Computed values

| formula | symmetry | case | method | remark | result | measured |
|---|---|---|---|---|---|---|
| KLaO6Ti2 | P4/mmm | - | GGA-PBEsol | - | shear modulus (Hill average) 107.1 GPa; Young's modulus (Hill average) 270.5 GPa; elastic constant C11 335.2 GPa; elastic constant C12 97.21 GPa; elastic constant C13 124.0 GPa | - |
| SrZrIrAl | F-43m | - | mTASK | - | mean electron mass 0.27 m_e | - |
| MoWN4 | P-6m2 | - | HSE | - | volume 9 Å³/atom | - |
| HfS6SnZr | P3m1 | - | BEEF-vdW | - | volume 25 Å³/atom | - |
| In2SeTe | P3m1 | ordered P3m1 structure with 17% unlike-atom pairs | HSE06+D3 | - | volume 33 Å³/atom | - |
| Bi2Ir2O7 pyrochlore | - | (111) biaxial strain, ε = -0.75% | r²SCAN | - | density of states within about 0.4 eV of the Fermi level 0.331 states/eV per atom; energy relative to the unstrained cell 1.636 meV/atom; mean in-plane stress, positive in tension -2.594 GPa | - |
| As5Ga6P | C2 | +3% [100] uniaxial strain | MVS | doubtful | mean electron mass 0.39 m_e | - |
| CdCu3Mg2Y3 | Amm2 | - | HISS | - | density of states within about 0.2 eV of the Fermi level 0.613 states/eV per atom | - |
| Cd3MgSeTe3 | R3m | - | GGA-PBEsol | - | elastic constant C13 28.14 GPa; elastic constant C33 67.16 GPa; elastic constant C44 12.26 GPa; Poisson's ratio (Hill average) 0.347; longitudinal speed of sound in a polycrystal 3.388 km/s; transverse speed of sound in a polycrystal 1.638 km/s | - |
| CV2W | Cmcm | - | AM05 | - | density of states within about 0.2 eV of the Fermi level 0.484 states/eV per atom | - |
| CoMgV2 | F-43m | - | BEEF-vdW | without LO-TO splitting | top optical phonon 352 cm-1 | - |
| K2MoO4 | Fd-3m | - | GGA-PBEsol | - | volume 17 Å³/atom | K2MoO4 (C2/m): volume = 18.21 Å³/atom (diffraction) |
| CoMo5Ta2 | Pmmm | using the W2Mo5Co cell parameters | r²SCAN | - | calculated band gap 0.0 eV | - |
| SnSi3O6 | R3 | on the lattice of SnGe3O6 | DD-PBE0 | - | calculated band gap 3.3 eV | - |
| CoFeV | P4/nmm | - | LAK | doubtful | calculated band gap 0.0 eV | - |
| InNiSr | Pnma | - | vdW-DF-cx | - | density of states within about 0.4 eV of the Fermi level 0.691 states/eV per atom | - |